Computed values

## Li2AgPSeS3 [Cm]
r²SCAN results
atomic volume: 21 Å³/atom

## Na3VS2Se2 [Cmm2]
GGA-PBEsol results
atomic volume: 41 Å³/atom

## Sc4Al3N7 [R3m]
HSE results
atomic volume: 10 Å³/atom

## CuAu-ordered CuAlSe2 [P-4m2], -1.6% uniaxial strain along [110]
r2SCAN+D3(BJ) results
atomic volume: 21 Å³/atom
measured: unstrained CuAlSe2 (I-42d): volume = 21.54 Å³/atom (diffraction)

## InAlN2 [Pmn21]
GGA-PBEsol results
atomic volume: 13 Å³/atom

## MoSi2-type Ti2Pd [I4/mmm], -0.75% biaxial strain in the (110) plane
PET-MAD-S 1.6 (machine-learned potential) results
atomic volume: 16 Å³/atom
measured: unstrained Ti2Pd (I4/mmm): volume = 16.00 Å³/atom (diffraction)

## BeCd4STe4 [Imm2]
MACE-MPA-0 (machine-learned potential) results
atomic volume: 31 Å³/atom

## LiZnN [F-43m]
r²SCAN results
atomic volume: 10 Å³/atom
measured: volume = 9.67 Å³/atom (diffraction)